In experiments on MoSSe (P3m1), the band gap is 1.96 eV (film, 1 layer, 13 K, scanning tunnelling spectroscopy). With PBE0@PBE, we obtain for an ultrathin sheet of MoSSe (P3̄m1, #164) (1-layer-thick film) a theoretical band gap of 2.84 eV. With rev-vdW-DF2, we obtain for the Ti-W compound Ti₂W₃ (C2/m, #12) a theoretical band gap of 0.00 eV. Calculations on a (112̄0) slab of AlInO₃ (aluminum indium oxide) (R3c, #161) (5.2 Å thin film) with PBEsol yield a theoretical band gap of 1.64 eV. In the lab, bulk GaP (cubic, F-43m) shows a band gap of 2.26 eV (300 K). With rSCAN, we obtain for a (110) slab of GaP (gallium phosphide) (13.5 Å thin film) a theoretical band gap of 1.22 eV.